Computed values

r2SCAN gives CSi3 [P3m1] (at 1.5 GPa) a volume of 15.4 Å³ per atom.
LDA gives fcc Ni an elastic Debye temperature of 531.7 K. Measurements on Ni (Fm-3m) find a Debye temperature of 450 K (face-centered cubic, calorimetric, low-temperature specific heat).
PBEsol gives a sheet of PtSe2 (+1.5% biaxial strain in its plane) an energy relative to the unstrained cell of 4.676 meV/atom and a mean in-plane stress, positive in tension of 1.382 N/m.
r2SCAN predicts that SrIn2As2 [P63/mmc] (uniaxial strain ∥ [11-20]: -1.2%) has a volume of 28.4 Å³ per atom.
PBEsol predicts that CuPt [P-6m2] has a density of 15.96 g/cm³, a mean distance to the nearest neighbour of 2.644 Å, a lattice constant a of 2.696 Å, a lattice constant c of 4.273 Å and a mean distance from the Cu site to its 12 nearest neighbours of 2.670 Å. As measured, CuPt (hongshiite, R-3m) has a density of 15.63 g/cm³.
SevenNet-l3i5 (machine-learned potential) gives Co2NiSi6 [Immm] a volume of 12.9 Å³ per atom.
MACE-MPA-0+D3(BJ) (machine-learned potential) predicts that BaSrOSe [P4/mmm] has a shear modulus (Hill average) of 29.80 GPa, a Young's modulus (Hill average) of 74.14 GPa, an elastic constant C11 of 95.16 GPa, an elastic constant C12 of 42.14 GPa, an elastic constant C13 of 14.65 GPa and an elastic constant C33 of 102.3 GPa.
LDA predicts that Tl8TeS3Se4 [P3m1] has a theoretical band gap of 0.00 eV.
PBEsol predicts that Cs2HfCdBr6 [P-3m1] has a density of 5.180 g/cm³, a mean distance to the nearest neighbour of 2.933 Å, a lattice constant a of 7.948 Å, a lattice constant c of 6.072 Å and a mean distance from the Cd site to its 8 nearest neighbours of 2.999 Å.
LDA gives CsPbBr2Cl [P4/mmm] (remark: without LO-TO splitting) a highest zone-center phonon frequency of 153 cm⁻¹.
PW91 gives Pd2GeBi [Cm] a density of states within about 0.2 eV of the Fermi level of 0.353 states/eV per atom.
WC gives CoCu3 [Cmmm] (uniaxial strain ∥ [100]: +3%) a net magnetic moment of 0.33 μB per atom.
GFN1-xTB (tight binding) predicts that TiPtS2Se2 [P-3m1] (remark: doubtful: it relaxed to a cell whose proportions differ from the given one's by over 8%) has a density of states within about 0.2 eV of the Fermi level of 0.818 states/eV per atom, an elastic constant C11 of 77.40 GPa, an elastic constant C12 of 64.49 GPa, an elastic constant C13 of 47.48 GPa, an elastic constant C33 of 108.6 GPa and an elastic constant C44 of -48.42 GPa.
LDA gives CdMnSeTe [Cm] (uniaxial strain ∥ [100]: -1.5%) a net magnetic moment of 0.00 μB per atom.
PBEsol gives ordered SnSe0.25Te0.75 [P4/mmm] (remark: without LO-TO splitting) a highest zone-center phonon frequency of 118 cm⁻¹.
PBEsol gives zinc-blende CdS ((001)-plane biaxial strain: -3%) a volume of 24.1 Å³ per atom. Measurements on unstrained CdS (F-43m) find a volume of 24.81 Å³/atom (diffraction).